| Crystal | Symmetry | Case | Method | Remark | Result | experiment |
|---|---|---|---|---|---|---|
| rhombohedral Sr2CrRuO6 | R-3 | double counting: following, kelvin: 600 | PBEsol+DMFT at 600 K, paramagnetic | - | paramagnetic DFT+DMFT gap 1.3 eV; max. long-lived local moment m_z (DMFT, PM phase) 2.8 μB; maximum DMFT instantaneous local moment √⟨m_z²⟩ 3.02 μB | - |
| hexagonal HfBeSi | P63/mmc | - | DFT (r2SCAN) | - | density 8.52 g/cm^3; energy relative to competing phases -89 meV per atom; cohesive energy per atom 5.63 eV atom⁻¹; total density of states (TDOS) at E_F 0.12 per eV per atom | - |
| K2Zr2O5 | C2/c | - | DFT (r2SCAN) | - | formation energy from the elements -3.06 eV atom⁻¹ | - |
| monoclinic K2MoO4 | C2/m | non-spin-polarized | DFT-PBE | - | cell volume per atom 19.1 Å³/atom | K2MoO4 (C2/m): volume = 18.21 Å³/atom (diffraction) |
| orthorhombic Na2PdO2 | Immm | - | r2SCAN+rVV10 | - | cell volume per atom 12.6 Å³/atom | - |
| tetragonal BeSiO3 | P4122 | - | DFT (r2SCAN) | - | density 2.42 g/cm^3; energy relative to competing phases 122 meV per atom; cohesive energy per atom 6.29 eV atom⁻¹ | - |
| monoclinic NaAlCrF6 | Pc | - | DFT-PBEsol | the magnetic order is undecided | magnetic moment 0.44 μB per atom | - |
| monoclinic FeNbCl6 | C2 | double counting: fixed, kelvin: 600 | PBEsol+DMFT at 600 K with a fixed double counting, paramagnetic | - | max. long-lived local moment m_z (DMFT, PM phase) 3.7 μB; maximum DMFT instantaneous local moment √⟨m_z²⟩ 3.71 μB | - |
| tetragonal Li2SrSiO4 | I-42m | - | DFT (r2SCAN) | - | formation energy from the elements -2.89 eV atom⁻¹ | - |
| orthorhombic LaGaO3 | Cmcm | - | DFT (r2SCAN) | - | cell volume per atom 12.1 Å³/atom | LaGaO3 (Pnma): volume = 11.74 Å³/atom (diffraction) |
| Sr3Cu2O5 | Immm | - | DFT (r2SCAN) | - | magnetic moment 0.00 μB per atom | - |
| orthorhombic ScNiP | Pnma | - | DFT (r2SCAN) | - | density 5.39 g/cm^3; energy relative to competing phases -69 meV per atom; cohesive energy per atom 5.30 eV atom⁻¹; total density of states (TDOS) at E_F 0.05 per eV per atom | - |
| orthorhombic GdOsB2 | Pnma | - | DFT (r2SCAN) | - | formation energy from the elements -0.55 eV atom⁻¹ | - |
| hexagonal ScTiFe3Ge | P63mc | - | DFT (r2SCAN) | - | magnetic moment 0.73 μB per atom | - |
| trigonal LiCuGe3Te4 | P3m1 | - | r2SCAN+D4 | - | cell volume per atom 27.5 Å³/atom | - |
| triclinic BeMnAl2O6 | P-1 | - | r2SCAN+U | - | maximum atomic magnetic moment μ_max 2.62 μB; saturation magnetic polarisation J_s 0.00 T; magnetic energy difference ΔE = E_other − E_FM (lowest-energy other order) -3 meV per magnetic atom | - |
| orthorhombic Rb2PdAs2 | Cmcm | - | DFT (r2SCAN) | - | cell volume per atom 32.8 Å³/atom | - |
| tetragonal Fe2SiO5 | I41/amd | - | r2SCAN+U | - | magnetic moment 0.00 μB per atom | - |
| PdTeCl2 | P-1 | - | r2SCAN+rVV10 | - | formation energy from the elements -0.66 eV atom⁻¹ | - |
| ZnNiCo3O8 | P-1 | - | r2SCAN+U | - | formation energy from the elements -1.06 eV atom⁻¹ | - |
| Dion–Jacobson layered perovskite CsLaNb2O7 | - | - | hybrid DFT (HSE06) | - | theoretical smallest direct band-gap energy E_g,dir 3.35 eV | - |
| tetragonal Eu2CuAl4Ge2 | I4/mmm | - | DFT (r2SCAN) | - | maximum atomic magnetic moment μ_max 6.89 μB; saturation magnetic polarisation J_s 0.00 T; magnitude of the spin polarisation of the Fermi-level density of states 0.0 %; magnetic energy difference ΔE = E_other − E_FM (lowest-energy other order) -8 meV per magnetic atom | - |
| Ba2LuBiO6 | R-3 | - | DFT-PBE | - | density 7.87 g/cm^3; energy relative to competing phases -80 meV per atom; cohesive energy per atom 5.33 eV atom⁻¹ | - |
| monoclinic K3LiSiS4 | C2 | - | DFT-PBE | - | cell volume per atom 26.7 Å³/atom | - |